First-principles data

Formula, Space group, System, Functional, Remark, Volume [Å³/atom], experiment
GeSe, P63/mmc, at 0.5 GPa, vdW-DF-cx, -, 23.1, GeSe (Pnma) at ambient pressure: volume = 22.57 Å³/atom (diffraction)
tetragonal WCo4Ga3, P4/mmm, -, PET-OMat-S (machine-learned potential), -, 12.2, -
hexagonal Mg2Y2O5, P63/mmc, -, GGA-PBEsol, -, 14.0, -
Rb2CsNbO4, Fmm2, -, GGA-PBEsol, -, 24.4, -
orthorhombic Au2CdGeS4, Pmn21, "(100) biaxial strain, ε = +0.8%", GGA-PBEsol, -, 22.3, -
MnP-type PdSi, Pnma, -, PET-OMat-S (machine-learned potential), -, 15.1, volume = 14.65 Å³/atom (diffraction)
tetragonal CrAl3, I4/mmm, +2% strain applied along the [001] axis, DFT-LDA, not the ground state, 13.9, -
tetragonal GaN, P42/mnm, -, MACE-MPA-0 (machine-learned potential), -, 12.1, GaN (P63mc): volume = 11.52 Å³/atom (diffraction)